First-principles data

According to rVV10, MgH2 (space group Fm-3m) has a ν_H of 0.360.
According to PET-OMat-S (machine-learned potential), Au2CoCuSn4 (space group P3m1) has a formation energy from the elements of -0.11 eV per atom.
At the r2SCAN meta-GGA level, Np3Se4 (space group I-43d) shows an electronic density of states near the Fermi level (within about 0.4 eV) of 0.691 states/eV per atom, a spin polarization ratio near the Fermi energy of 77.73 % and a maximum local spin moment of 4.101 Bohr magnetons.
At the r2SCAN meta-GGA level, Co2NiSn (space group P4/mmm) (lattice parameters set to Co2NiGa values) shows a magnetization M of 0.70 μB/atom.
At the rev-vdW-DF2 level, selenium(IV) oxide (SeO2) (space group Pmc2_1) (+1.5% biaxial (100) strain at constant perpendicular cell length) (remark: doubtful: it relaxed to a cell whose proportions differ from the given one's by over 8%) shows an energy at which optical absorption first reaches 10 per micrometre of 3.812 eV, a reflectivity R(λ = 589 nm) of 16.18 %, an optical constant n at 589 nm of 2.346, an extinction coefficient at 589 nm of 0.000, an optical constant n at 193 nm of 1.722 and an extinction coefficient at 193 nm of 1.555. When unstrained SeO2 (P42/mbc) is measured, the refractive index is 1.76 (at 589 nm).
At the DFT (PBEsol) level, AsGa4Sb3 (space group I-42m) shows a C44 of 41.44 GPa, a ν_H of 0.256, an empirical-model Hv of 4.943 GPa, a longitudinal wave velocity of the polycrystalline aggregate of 4.257 km s⁻¹, a S-wave velocity of the polycrystalline material of 2.437 km s⁻¹ and a Debye temperature from elastic wave velocities of 268.4 K.
At the SCAN level, Co2CuHf4 (space group R-3m) shows an electronic density of states near the Fermi level (within about 0.2 eV) of 0.919 states/eV per atom.
According to SevenNet-l3i5 (machine-learned potential), Cr2Ta3 (space group I4/mmm) has a lowest zone-centre optic mode frequency (negative when imaginary) of 60.24 cm-1.
According to DFT (PBEsol), AlSeZr3 (space group Cmcm) has a calculated bandgap of 0.00 eV.
At the r2SCAN meta-GGA level, GdLu5N6 (space group C2/m) shows a V/N of 13.6 A^3/atom.
At the HSEsol level, Mg5S4Te (space group I-4) shows a calculated bandgap of 3.72 eV.
According to DFT (PBEsol), calcium tin oxide (CaSnO3) (space group I4/mcm) has a V/N of 12.5 A^3/atom. When CaSnO3 (Pm-3m) is measured, the volume is 10.97 Å³/atom (diffraction).
At the r2SCAN meta-GGA level, As6GaIn7P2 (space group Pmm2) shows an electron band mass of 0.02 m_e.
According to r2SCAN meta-GGA, Cu2HgSSnTe3 (space group Cm) has an electronic density of states near the Fermi level (within about 0.2 eV) of 0.055 states/eV per atom.
At the r2SCAN meta-GGA level, PtS (space group P42/mmc) (+1.5% biaxial strain in the (001) plane) shows a V/N of 19.0 A^3/atom. Experimentally, unstrained PtS (P42/mmc) has a volume of 18.36 Å³/atom (diffraction).
At the MACE-MPA-0+D3(BJ) (machine-learned potential) level, AlCu2GaO4 (space group R-3m) (remark: without LO-TO splitting) shows a maximum zone-center phonon frequency (no LO-TO splitting) of 747 cm-1.